Simulation summary

PBE force theorem run on Ba2CrS2Br2 (space group I4/mmm, No. 139), transition: Néel finished: Curie–Weiss temperature from the magnetic force theorem = -447 K, force-theorem magnon bandwidth = 53 meV, magnon velocity from the magnetic force theorem = 27.0 km s⁻¹
LDA run on Cs2MgMnCl6 (space group Fm-3m, No. 225) finished: attenuation length at a wavelength of 30.4 nm from time-dependent DFT = 147.2 nm, attenuation length at a wavelength of 58.4 nm from time-dependent DFT = 9.5 nm, reflectivity at 30.4 nm (TDDFT) = 0.38 %, reflectivity at 58.4 nm (TDDFT) = 15.2 %, α⁻¹(30.4 nm)/α⁻¹(58.4 nm) = 15.5
r2SCAN+rVV10 run on Cs3RbAgI3 (space group R-3m, No. 166) finished: εs = 8
GGA-PBE run on ZrSeI2 (space group C2/m, No. 12) finished: average volume per atom = 52 A^3/atom
r²SCAN run on NaReO4 (space group I41/a, No. 88) finished: hole effective mass in the heaviest direction = 6.60 m_0, VB1–VB2 splitting at the VBM = 0.00 eV, closest approach in energy of the next band to the lowest conduction band in the vicinity of the CBM = 0.25 eV, minimum splitting between the top two valence bands near the VBM = 0.00 eV, energy separation between the CBM and the opposite-spin conduction band edge = 0.00 eV, depth of the highest opposite-spin valence state below the valence band maximum = 0.00 eV
r2SCAN+D4 run on RhTe3 (space group C2/m, No. 12) finished: formation energy from the elements = -0.3 eV atom⁻¹
r²SCAN run on scheelite-type SmAsO4 (remark: 4f moments left out) finished: total magnetic moment per atom = 0.0 μB per atom
GGA-PBE run on KSrTa2O6 (space group P4/mmm, No. 123) finished: calculated density = 7.35 g/cc, formation energy with respect to competing phases = -4 meV/atom, crystal binding energy relative to isolated atoms = 6.55 eV atom⁻¹, Fermi-level density of states = 0.19 per eV per atom
GGA-PBEsol run on MoSi2-type Zr2Pd finished: Allen–Dynes logarithmic average frequency = 11.0 meV, clean-limit London penetration depth = 51 nm, intrinsic coherence length ξ0 = 1797 nm, electron–phonon coupling constant times mean square phonon energy = 83 meV²
r²SCAN run on Nb4B7 (space group P-6m2, No. 187) finished: energy width of the hyperbolic regime = 0.00 eV, C*ab = 3, CIELAB lightness = 79, CIE a* = -2, b* component in CIE L*a*b* color space = 3, smallest principal plasma frequency ħω_p = 4.41 eV
r²SCAN run on K4Nb3SbO12 (space group Cm) finished: calculated density = 4.89 g/cc, formation energy with respect to competing phases = 8 meV/atom, crystal binding energy relative to isolated atoms = 5.49 eV atom⁻¹
r2SCAN+rVV10 run on K2SiSb2 (space group Ibam, No. 72) (remark: without LO-TO splitting) finished: highest-frequency Γ mode without LO–TO splitting = 366 cm-1
DD-RSH-CAM run on beta-Na2S2 (space group P63/mmc, No. 194) finished: calculated Eg = 3.5 eV
r²SCAN run on AuSnSb (space group P213, No. 198) finished: average C_abs/V of a small sphere in water (λ = 700–1350 nm) = 3.0 μm² per μm³, average C_abs/V of a small sphere in water (λ = 400–700 nm) = 9.1 μm² per μm³
r2SCAN+rVV10 run on Nb2OCl7 (space group Fmm2, No. 42) finished: average volume per atom = 29 A^3/atom
r²SCAN run on ICl (space group Cmcm) finished: electric field gradient Vzz at the I site = 188.04 10²¹ V/m², I quadrupolar asymmetry parameter ηQ = 0.06, highest ν_NQR(¹²⁷I) = 937.7 MHz
r²SCAN run on Ru3Rh3Ge8 (space group I-4, No. 82) finished: net transport spin polarization along the majority-spin direction = 0.0 %, smallest principal plasma frequency = 1.68 eV, max. eigenvalue of the ωp tensor = 2.45 eV, resistivity × mean free path (ρλ) = 32.1 10⁻¹⁶ Ω m², minimum ρλ over the transport axes = 23.3 10⁻¹⁶ Ω m², ρλ figure of merit along the least favorable axis = 39.6 10⁻¹⁶ Ω m²
r²SCAN run on Pd2Cu3Cd4In (space group R-3m, No. 166) finished: calculated density = 9.84 g/cc, formation energy with respect to competing phases = 60 meV/atom, crystal binding energy relative to isolated atoms = 2.83 eV atom⁻¹, Fermi-level density of states = 0.31 per eV per atom
r2SCAN+rVV10 run on AuI2Cl (space group C2/m, No. 12) finished: total magnetic moment per atom = 0.0 μB per atom
r²SCAN run on Cu4SiS4 (space group Pa-3, No. 205) finished: clamped-ion dielectric permittivity ε(∞) = 7.35, frequency of the lowest-lying optic mode at the zone centre = 39 cm-1, maximum zone-center phonon frequency with LO-TO splitting = 512 cm-1, 1/ε∞ − 1/ε_0 = 0.0322
r2SCAN+rVV10 run on CsSbSe2 (space group P21/c) finished: pressure coefficient of the mean refractive index = 71.24 10⁻³ per GPa, largest stress-optical coefficient = 61.41 per TPa, highest AO figure of merit for longitudinal acoustic waves = 282.49 10⁻¹⁵ s³/kg, maximum Brillouin figure of merit n⁷p²/(ρv) = 3062 10⁻⁹ m² s/kg
HSE run on ThOSe (space group P4/nmm, No. 129) finished: calculated Eg^dir = 1.54 eV, calculated density = 9.54 g/cc, formation energy with respect to competing phases = -110 meV/atom; vs expt.: band gap 1.65 eV (single crystal, single-crystal optical absorption), density 9.61 g/cm³ (PbFCl type, directly measured density)
r2SCAN+rVV10 run on ZrHSe (space group P-6m2, No. 187) finished: average volume per atom = 14 A^3/atom
r²SCAN run on LiCu2P2 (space group I4/mmm) finished: Allen–Dynes logarithmic average frequency = 18.8 meV, λ⟨ω²⟩ (r2SCAN) = 146 meV²
r2SCAN+rVV10 run on K4Hf3Se14 (space group C2/c) finished: calculated density = 5.09 g/cc, crystal binding energy relative to isolated atoms = 4.08 eV atom⁻¹
LDA run on ZrV2H3 (space group R-3m, No. 166), compare: mixture finished: LDA equilibrium volume = 9.17 A^3/atom, LDA formation energy = -0.435 eV atom⁻¹
GGA-PBE run on tetragonal CoSe finished: average volume per atom = 19 A^3/atom; vs expt.: CoSe (P63/mmc): volume 15.12 Å³/atom (diffraction)
r²SCAN run on CsKO (space group F-43m, No. 216) finished: calculated density = 3.98 g/cc, formation energy with respect to competing phases = 74 meV/atom, crystal binding energy relative to isolated atoms = 2.52 eV atom⁻¹
HSE run on CaGe2S5 (space group Fd-3m, No. 227) finished: calculated Eg = 3.1 eV
r2SCAN+rVV10 run on CsTlTeO3 (space group P21/c, No. 14) finished: total magnetic moment per atom = 0.0 μB per atom
Boltzmann equation in PET-MAD, on a structure that the potential relaxed and DFT didn't run on NbS2F2 (space group P-1, No. 2), temperature: 300 finished: orientationally averaged κph at T = 300 K from the BTE with MLIP force constants = 10.83 W/(m K), Tr(κL)/3 of the isotope-pure crystal at 300 K from the phonon Boltzmann equation with an ML interatomic potential = 10.85 W/(m K), average phonon linewidth as a percentage of frequency at 300 K from a BTE calculation with a machine learning potential (MLP) = 1.3 %, relative weight of the Wigner coherence term in κ_lat at 300 K (BTE with an ML interatomic potential) = 1 %, 4ph share of the total scattering rate of heat-carrying phonons at 300 K (phonon BTE with an ML potential) = 6 %, phonon MFP at 50% of cumulative κL at 300 K from the Boltzmann transport equation with an MLIP = 52.4 nm
r2SCAN+rVV10 run on ZrOSCl6 (space group P-1, No. 2) finished: calculated density = 2.56 g/cc, formation energy with respect to competing phases = 6 meV/atom, crystal binding energy relative to isolated atoms = 3.72 eV atom⁻¹